First-principles data

## orthorhombic yttrium fluoride [Pnma, #62]
HSE06, on the structure from r²SCAN results
electronic contribution to the relative permittivity at the HSE06 level: 2.47
experiment: electronic permittivity = 2.289 (along a, 295 K, polarized infrared reflectance)

## Sc3Te2Se2 [C2/m, #12]
Eliashberg theory (on r²SCAN's linear response, with PBEsol's spin-orbit correction) results
Sommerfeld coefficient γ (r2SCAN, SOC-corrected where applicable): 6.68 mJ/(mol K²)
anisotropic Eliashberg Tc (r2SCAN, with any spin-orbit correction): 0.0 K
electron-phonon interaction constant λ: 0.23
superconducting critical temperature Tc from the isotropic Eliashberg equations: 0.0 K
λ × mean-squared phonon energy from r2SCAN (SOC correction included, if any): 91 meV²
ω_log (r2SCAN, with any SOC correction): 17.0 meV

## ZnFeCrO4 [Imma]
r²SCAN+U results
net magnetic moment μ: 0.29 μ_B/atom

## Ga4SnO8 [C2/m]
Boltzmann equation in the hybrid HSE06 results
κC/(κP + κC) at 300 K (phonon BTE, HSE06): 2.73 %
ratio of maximum to minimum directional lattice thermal conductivity at 300 K from the Boltzmann transport equation with HSE06: 2.35
lowest principal lattice thermal conductivity (LTC) at 300 K from an HSE06 phonon BTE calculation: 8.25 W/m-K
average phonon broadening relative to mode frequency at 300 K from the BTE with the HSE06 hybrid functional: 1.42 %
HSE06 lattice thermal conductivity κ_lat at 300 K, averaged over x, y and z: 13.1 W/m-K

## AlSiP [P3m1, #156], temperature: 300
r2SCAN meta-GGA results
κph ∥ c (300 K, BTE, r2SCAN): 83.20 W/m-K

## molybdenum sesquisulfide [P21/m, #11], wavelength: 555, thickness: 200
DFT (PBEsol) results
minimum plasma energy over polarizations: 1.54 eV
median-to-maximum ratio of the plasma frequencies along the three principal axes: 0.45
optical reflectivity at a wavelength of 555 nm: 45 %
−ε1/ε2 at 555 nm: 0.00
lightness index L*: 73
a* (redness/greenness): -3

## Fe21Al2B6 (100) [Fm-3m, #225]
r2SCAN meta-GGA results
surface energy per unit area: 2.55 J/m2

## Cu2CdSiTeS3 [Cm, #8]
Boltzmann equation in r²SCAN results
fraction of the phonon thermal conductivity carried by interband tunneling at 300 K (r2SCAN BTE): 2.84 %
ratio of largest to smallest principal lattice thermal conductivity at 300 K from the phonon Boltzmann equation at the r²SCAN level: 1.23
300 K lattice thermal conductivity (LTC) in the lowest-κ direction from r2SCAN Boltzmann transport calculations: 3.11 W/m-K
mean phonon Γ/ω at 300 K (r2SCAN BTE): 3.78 %
directionally averaged lattice contribution to the thermal conductivity at 300 K (DFT, r2SCAN): 3.44 W/m-K

## yttrium pyrogermanate [P21/m, #11]
r2SCAN meta-GGA results
net magnetic moment μ: 0.00 μ_B/atom

## hafnium triselenide [P21/m, #11]
ensemble Monte Carlo (on r²SCAN's valleys corrected by HSE06) results
remark: with couplings borrowed from higher states
μe along the field (Monte Carlo): 150 cm²/Vs
mean electron energy ⟨E⟩ (F = 100 kV/cm): 0.076 eV
electron v_avg from x = 0 to 50 nm under an applied field of 100 kV/cm: 0.99 10⁷ cm/s
v_drift (electrons, F = 100 kV/cm): 0.99 10⁷ cm/s

## NdAlGe [I41md, #109]
r2SCAN meta-GGA results
remark: 4f moments left out
net magnetic moment μ: 0.00 μ_B/atom
experiment: saturation moment per atom = 0.9333 μB (noncentrosymmetric tetragonal I4_1md, single crystal, in a saturating field, 2 K, magnetometry)

## ilmenite-type zinc metastannate, temperature: 300
Boltzmann equation in PET-MAD, on a structure that the potential relaxed and DFT didn't results
mean lattice thermal conductivity κL at 300 K (BTE, machine learning potential): 6.57 W/m-K
κL along the highest-κL direction (BTE, MLIP, 300 K): 6.94 W/m-K
smallest eigenvalue of κ_lat (ML potential, phonon BTE, T = 300 K): 5.85 W/m-K
ratio of maximum to minimum directional lattice thermal conductivity at 300 K from the Boltzmann transport equation with a machine learning interatomic potential: 1.19
direction-averaged LTC in the isotopically pure limit at 300 K (MLP-based phonon BTE): 6.67 W/m-K
average phonon linewidth as a percentage of frequency at 300 K from a BTE calculation with a machine learning potential (MLP): 2.32 %

## Zn4BeS5 [I-4]
r2SCAN meta-GGA results
high-frequency dielectric constant ε∞ (r2SCAN): 5.34

## CTGS (CTGS)
G0W0 from r²SCAN, with spin-orbit coupling where it matters, averaged at 300 K, over all directions results
average effective mass of holes in one-shot GW: 2.50 mₑ

## InAsSe [Pbam, #55]
HSE06 hybrid DFT results
ΔHf: -0.41 eV/atom

## Zr8C3O2 [C2/m]
r2SCAN meta-GGA results
300 K resistivity of 8-nm-wide square nanowires from r2SCAN, corrected for spin-orbit interaction where applicable: 76.9 micro-ohm cm
electron Drude lifetime τD at T = 300 K from r2SCAN, with spin–orbit correction if any: 8.7 fs
ρph(77 K) from Ziman's formula (r2SCAN, with any SOC correction): 10.81 micro-ohm cm
plasma frequency (r2SCAN, with any SOC correction): 2.48 eV
temperature coefficient of the phonon-limited resistivity at 300 K: 0.400 % per K
maximum-to-minimum directional resistivity ratio from r2SCAN with any spin-orbit coupling correction: 2.38

## Ca3FeSi2O8 [Pmc21, #26]
r²SCAN+U results
net magnetic moment μ: 0.00 μ_B/atom

## CsCeCuS3 [Cmcm, #63], temperature: 300, mass of: S, mass: 79.0
Boltzmann equation in r²SCAN+rVV10, with S's mass set to 79 results
average lattice thermal conductivity at 300 K (BTE, r2SCAN) with the atomic mass of one element changed: 1.90 W/m-K
maximum directional κL at 300 K from the r2SCAN phonon Boltzmann transport equation with one element's mass modified: 2.84 W/m-K
lowest directional κL at 300 K (r2SCAN, phonon BTE, mass of one element altered): 0.85 W/m-K
r2SCAN-BTE phonon thermal conductivity anisotropy factor (highest/lowest direction) at 300 K after changing the atomic mass of one element: 3.34
isotopically pure average lattice thermal conductivity at 300 K (r2SCAN, BTE, one element's mass changed): 1.91 W/m-K
mean relative phonon linewidth at 300 K (BTE, r2SCAN, one element's mass changed): 1.89 %

## Lu4Hf3O12 [P-1], (112) surface
r2SCAN meta-GGA results
surface energy per unit area: 1.03 J/m2

## Mg3IrO6 [R-3, #148], temperature: 300
HSE06 hybrid DFT results
remark: without scattering by spins
κL along the highest-κL direction (BTE, HSE06, 300 K): 4.38 W/m-K
mean phonon thermal conductivity κph at 300 K for isotopically pure material (Boltzmann transport, HSE06): 4.32 W/m-K
300 K lattice thermal conductivity (LTC) along a from the Peierls–Boltzmann equation using HSE06: 4.38 W/m-K
κph,b (300 K, HSE06 BTE): 4.38 W/m-K
BTE-predicted c-direction phonon thermal conductivity κph at 300 K in HSE06: 4.16 W/m-K

## CaMg2Sb2 [P-3m1]
HSE06 hybrid DFT results
calculated direct gap Eg^dir: 2.06 eV

## TeSeBr [P-1, #2]
r²SCAN+rVV10 results
density: 5.08 g/cc
decomposition energy (negative if stable): 23 meV atom⁻¹
E_coh per atom: 2.38 eV/atom

## rhombohedral BiFeO3 [R3c], gap: G0W0, wavelength: 193, thickness: 500
an independent-particle absorption spectrum (r²SCAN, shifted to G0W0's gap) results
calculated absorption onset relative to the band gap: 0.14 eV
refractive index at 193 nm: 2.31
double refraction for 193 nm light: 0.040
experiment: size of the birefringence = 0.34 (at 550 nm, optically negative, 297 K, retardation measured on an oblique cut); BiFeO3 (R3c): refractive index = 2.91 (at 1550 nm, 298 K, polycrystalline film, graded-index model, spectroscopic ellipsometry)

## Ba2GeTe4 [Ama2], (010) surface
r2SCAN meta-GGA results
remark: perhaps lowered by a distortion
surface energy per unit area: 0.35 J/m2